Calculated properties

1. Ga<sub>2</sub>SiTe in I-42d, no. 122: PET-OMAD-S+D3(BJ) (machine-learned potential) volume 24.6 Å^3/atom
2. Ga<sub>4</sub>HgP<sub>4</sub>S in R3m, no. 160: GGA-PBEsol m<sub>e</sub>* 0.10 m0
3. Ga2Se2S in Cm: r²SCAN+D4 formation energy per atom -0.74 eV per atom
4. MoTaTiW in Cmm2, no. 35: GGA-PBEsol ρ(300 K) 16.9 μΩ cm
5. lanthanum indate in R-3c, no. 167: r²SCAN+D3(BJ) formation energy per atom -2.81 eV per atom
6. AlNi<sub>2</sub>Pd in P4/mmm, no. 123, at p = 2.5 GPa: r²SCAN volume 12.1 Å^3/atom
7. HfSn2Se6 in R-3, +2.4% uniaxial strain along [11-20]: rev-vdW-DF2 volume 26.7 Å^3/atom
8. AlGa<sub>3</sub>P<sub>2</sub>Sb<sub>2</sub> in P3m1, no. 156: GGA-PBEsol (remark: without LO-TO splitting) top zone-centre optical mode 417 cm⁻¹
9. C<sub>3</sub>TiW<sub>2</sub> in Cm, no. 8: r²SCAN ρ(300 K) 82.6 μΩ cm
10. Co<sub>2</sub>Ga<sub>3</sub>Mn in P4/mmm, no. 123: r²SCAN D(E) averaged from about 0.4 eV below to about 0.4 eV above E<sub>F</sub> 0.477 states/eV per atom, spin polarization around the Fermi energy -17.90 %, largest single-site spin moment (m<sub>max</sub>) 3.311 μB
11. Mo<sub>5</sub>Nb<sub>3</sub> in Fmmm, no. 69: GGA-PBEsol lowest optical phonon frequency at Γ (imaginary shown as negative) 159.6 cm⁻¹, electron-phonon coupling parameter 0.270, electron MFP at 300 K 17.20 nm
12. GdNaSe<sub>2</sub> in R-3m, no. 166, -2.4% equibiaxial strain in (0001), other strain components zero: mTASK largest single-site spin moment (m<sub>max</sub>) 6.802 μB
13. Mg<sub>4</sub>S<sub>2</sub>Se<sub>3</sub>Zn in Imm2, no. 44, -0.75% biaxial strain parallel to (001): HISS calculated electronic band gap 4.08 eV
14. Co<sub>4</sub>MoZr in F-43m, no. 216: MS-PBEl volume 12.5 Å^3/atom
15. anatase (titanium dioxide), uniaxial strain ∥ [001]: +0.8%: GGA-PBEsol (remark: doubtful: two programs disagree under PBEsol) in-plane (⊥ c) lattice thermal conductivity at 300 K 10.77 W m-1 K-1, Tr(κ<sub>L</sub>)/3 at 300 K with zero isotopic mass variance 9.341 W m-1 K-1 [experimental value: TiO2 (I41/amd): thermal conductivity 13.9 W/(m K) (film, 345 nm, in the basal plane, 295 K, beam-offset time-domain thermoreflectance)]
16. Cl<sub>4</sub>KO<sub>2</sub>RbRu in I-4m2, no. 119: B3LYP calculated electronic band gap 3.44 eV